compound	space group	system	method	remark	result	measured
LaLuAl2O6	I-42m	+3.6% uniaxial strain along [001]	PBE	-	⟨ε⊥⟩ -1.152 %	-
GeSiO4	Cmmm	-2% biaxial strain in the (001) plane	PBEsol	-	volume per atom 8 Å³/atom	-
tetragonal zirconium(IV) oxide	-	-	MACE-MPA-0 (machine-learned potential)	-	lowest q = 0 optical phonon frequency ν_opt (minus sign if imaginary) -35.71 1/cm	-
Cd4 Pb2 S5 Te1	P3m1	-	PBE	-	theoretical minimum direct band gap 1.078 eV	-
La2TiVO6	P4/mmm	-	PBE	-	theoretical bandgap 0.0 eV	-
N1 P1 Ti2	P4/mmm	P = 12 GPa	MACE-MPA-0 (machine-learned potential)	-	volume per atom 12 Å³/atom	-
Zr3P2S3	P-62m	-1.5% uniaxial strain along [0001], other dimensions held	PBE	-	electronic density of states near the Fermi level (within about 0.2 eV) 0.190 states/eV per atom; strain energy per atom 2.016 meV/atom; stress along the uniaxial loading direction (positive for tension) -2.081 GPa	-
Co1 Ni1 Ru2 Si8	C2/m	-	PBE	-	min. Si–1NN distance 2.198 Å; maximum first-shell Si–neighbour separation r_max 2.948 Å	-
Bi1 Na1	P4/mmm	-	vdW-DF2	-	volume per atom 31 Å³/atom	-
Sb2OS2	-	sheet, +2.4% uniaxial strain in its plane, at right angles to a shortest lattice vector	HSE06	-	ionisation energy 5.9 eV	-
Fe2Pt3AuNi2	Pmm2	-	EAM (force field)	-	lowest q = 0 optical phonon frequency ν_opt (minus sign if imaginary) 76.94 1/cm	-
yttrium(III) nitride	P63/mmc	wurtzite input cell	PBE	-	theoretical minimum direct band gap 1.000 eV	YN (Fm-3m): smallest direct gap 1.45 eV (powder, optical absorption edge)
Ga3 In1 S2 Se2	P3m1	under biaxial strain of +3% in the (0001) plane	PBE+D3(BJ)	-	lattice parameter along the a axis 3.868 Å; unit cell dimension c 15.61 Å; crystal density 4.483 g/cm^3; average nearest-neighbor distance 2.488 Å; min. Ga–1NN distance 2.430 Å; maximum first-shell Ga–neighbour separation r_max 2.622 Å	-
lanthanum lutetium oxide	P3m1	-	PBE	doubtful	me* 1.22 m_0	-
Ca1 O2 Sn1	P4mm	-	PBE	doubtful	hole effective mass (harmonic mean over directions) 1.070 m_0	-
MgZnO2	P3m1	+2% biaxial strain in the (0001) plane, other dimensions held	rigid-ion Morse (force field)	-	lowest q = 0 optical phonon frequency ν_opt (minus sign if imaginary) 143.8 1/cm	-
B2 Cr1 Fe1	I41md	-1% uniaxial deformation along [110]	PBE	-	⟨ε⊥⟩ 0.193 %	-
N2 Pb1 Ru1	R3m	-	r2SCAN+rVV10	-	theoretical bandgap 0.0 eV	-
C2 Ge5 Si5	P3m1	-	PBEsol	doubtful: it includes the strain energy of another functional's geometry	E_f 0.3 eV atom⁻¹	-
niobium(IV) sulfide	-	2D form, strained +6% along both in-plane axes	PBEsol	-	workfunction 6.2 eV	-
Al1 La2 O6 Y1	P-6m2	-	SCAN	-	volume per atom 15 Å³/atom	-
silver monochloride	P63mc	-	PBE	-	lowest q = 0 optical phonon frequency ν_opt (minus sign if imaginary) 20.61 1/cm	-
AuMn	Pm-3m	-	MS2	not the ground state	volume per atom 16 Å³/atom	-
B1 aluminium nitride	-	-	PBE	doubtful: it includes the strain energy of another functional's geometry	total energy per atom referenced to the wurtzite (B4) structure 169.9 meV/atom	-